Measurements on Al0.5In0.5P (alloy, F-43m) find a smallest direct gap of 2.61 eV (film, 6e+17 carriers per cm³, p-type cladding layer in laser structure, photoreflectance). We ran HSE06@PBE on the (010) surface of InAlP2 (Cm) (4.0 Å film) and found that its calculated smallest direct gap is 2.910 eV.
Experiment gives bulk SnS2 (P-3m1) a smallest direct gap of 2.88 eV (optical measurement). When a two-dimensional crystal of 4H-SnS₂ (1 monolayer) is calculated with HSEsol, the calculated smallest direct gap is 2.624 eV.